First-principles data

HSE03 predicts that BST 50/50 (BaSrTi2O6) (#6) has a computed minimum direct band gap of 3.852 eV. When BaSrTi2O6 (alloy, Pm-3m) is measured, the smallest direct gap is 3.96 eV (film, optical transmittance).